Computed values

ordered In2S2.5Se0.5 (No. 5) was studied in hybrid DFT (HSE06), where its calculated largest spacing between adjacent energy levels near the Fermi level equals 1.226 eV and its calculated electronic gap between occupied and empty levels equals 1.226 eV.
WMo3N4 (P-6m2) was studied in vdW-DF-cx, where its density of states within about 0.4 eV of the Fermi energy equals 0.388 states/eV per atom.
Within DFT (PBE), epsilon-FeSi(0 0 1) surface (4.4 Å thick layer) (remark: doubtful: it includes the strain energy of another functional's geometry) is found to have a surface energy γ of 2.39 J m⁻².
Within DFT (PBE), ordered Sn0.25Si0.25Ge0.5 (No. 115) is found to have a density of states within about 0.4 eV of the Fermi energy of 0.060 states/eV per atom, a GH of 39.11 GPa, a VRH Young's modulus of 95.46 GPa, a mixing enthalpy with respect to F-43m SiGe and F-43m SnGe of 48.47 meV atom⁻¹, a Poisson's ratio (Hill) of 0.220 and a longitudinal sound velocity vl (polycrystalline) of 4.806 km s⁻¹.
Within DFT (PBEsol), NiCoB2(0 0 1) surface (No. 11) (5.3 Å thick layer) is found to have an E_vac − EF of 4.69 eV.
A (110) thin film of AuCu (approx. thickness 10 Å, Ti instead of the outermost Au) was studied in DFT (PBE) (remark: doubtful), where its density of states within about 0.2 eV of the Fermi energy equals 0.992 states/eV per atom.
Within DFT (PBE), HfZrN2 (P4/mmm) is found to have an atomic volume of 11.9 Å^3/atom.
Within DFT (PBE), a neutral O vacancy in NiO (R-3m) (28-atom cell) is found to have an average nearest-neighbor outward relaxation at the defect site of -0.114 Å and a displacement d_max of the most displaced host atom of 0.119 Å.
The (010) surface of AgAlSeTe (Cc) (4.4 Å film) was studied in DFT (PBE), where its average nearest-neighbor distance equals 2.505 Å, its slab thickness between the outermost nuclei equals 3.748 Å and its minimum distance between any two atoms equals 2.369 Å.
Within PET-OMAD-S (machine-learned potential), SrCa2La (No. 123) is found to have an atomic volume of 40.8 Å^3/atom.
Si3GeSn2 (No. 44) was studied in optB86b-vdW, where its density of states within about 0.2 eV of the Fermi energy equals 0.070 states/eV per atom.
Within DFT (PBE), neutral As on the Ga site in ordered In0.75Ga0.25As (No. 215) (pure-element reservoirs, 32-atom supercell) is found to have an E_f of 1.65 eV.
Within AM05, CaF2-type CoSi2(1 1 1) surface (15.3 Å thick layer) is found to have a density of states within about 0.2 eV of the Fermi energy of 0.461 states/eV per atom.
ordered W0.25Mo0.75S1.5Se0.5 (No. 187) was studied in DFT (PBE), where its calculated largest spacing between adjacent energy levels near the Fermi level equals 0.740 eV and its calculated electronic gap between occupied and empty levels equals 0.740 eV.
Within MACE-MPA-0 (machine-learned potential), PdNiGeSi(0 1 0) surface (No. 31) (17.2 Å thick layer) is found to have a surface energy γ of 1.23 J m⁻².
Within DFT (PBE), CrTaC2 (No. 166) (remark: doubtful: it includes the strain energy of another functional's geometry) is found to have an enthalpy of formation of -0.23 eV per atom.
A neutral O interstitial in Cr2CGe MAX phase (P63/mmc) (32-atom cell) was studied in DFT (PBEsol), where its density of states within about 0.4 eV of the Fermi energy equals 0.893 states/eV per atom, its total magnetic moment per cell equals 0.055 μB and its maximum spin magnetic moment on a single atom equals 0.676 μB.
Within rigid-ion Morse (force field), Zr3SnO8 (R-3) is found to have an atomic volume of 11.5 Å^3/atom.
A substitutional F impurity at the S site (site 6 of 6) in ordered SnS1.5Se0.5 (No. 156) (sublattice concentration 1/18) was studied in PBE+D3(BJ) (remark: doubtful), where its total magnetic moment per cell equals 0.243 μB and its maximum spin magnetic moment on a single atom equals 0.021 μB.
YIn2N3(0 0 1) surface (No. 71) (19.9 Å thick layer) was studied in DFT (PBEsol), where its E_vac − EF equals 4.93 eV.
Within DFT (PBEsol), the (001) surface of B20 CoGe (P213) (11.6 Å film) (remark: doubtful: it includes the strain energy of another functional's geometry) is found to have a surface energy γ of 1.64 J m⁻².
Within HSEsol, ordered AgAl0.5In0.5O2 (No. 162) is found to have a calculated Eg of 2.24 eV.
Within DFT (PBEsol), neutral Te on the In site (5-fold site) in a sheet of ordered InAlSe1.5Te1.5 (pure-element reservoirs, 20-atom supercell) (remark: doubtful: it includes the strain energy of another functional's geometry) is found to have an E_f of 1.28 eV.
Within DFT (PBE), a neutral missing Cr atom in Nb2CrB2 (No. 127) (pure-element reservoirs, 30-atom supercell) is found to have an E_f of 2.17 eV.
A substitutional F impurity at the O site (next to 2 Zn) in Sn3ZnO4 (No. 25) (sublattice concentration 1/16) was studied in r²SCAN+D3(BJ)-ATM (remark: doubtful: the moment doesn't fit the electron count, so bands are partly filled on this k-mesh), where its total magnetic moment per cell equals 0.704 μB and its maximum spin magnetic moment on a single atom equals 0.020 μB.
Within DFT (PBE), InSc2N3(11-20) surface (No. 156) (6.9 Å thick layer) is found to have a CBM depth below vacuum of 2.31 eV.
W2MoS6O3 (No. 65) was studied in DFT (PBEsol), where its atomic volume equals 22.6 Å^3/atom.
ScGaAl2O6 (No. 146) was studied in MACE-MPA-0 (machine-learned potential), where its bulk elastic modulus equals 194 GPa.
Within PET-OMat-S (machine-learned potential), the (11-20) surface of TiTaSi2 (R-3m) (3.6 Å film) is found to have a surface energy γ of 1.74 J m⁻².
Within revTPSS, BAlP2(11-20) surface (No. 160) (5.3 Å thick layer) is found to have an E_vac − E_VBM of 4.55 eV.
As measured, CaSi (Cmcm) has a volume of 24.22 Å³/atom (diffraction). CrB-type CaSi (No. 63) was studied in MACE-MPA-0 (machine-learned potential), where its atomic volume equals 23.6 Å^3/atom.
A (001) thin film of GaN (approx. thickness 8 Å, Ti instead of the outermost Ga) was studied in DFT (PBE), where its density of states within about 0.2 eV of the Fermi energy equals 0.410 states/eV per atom.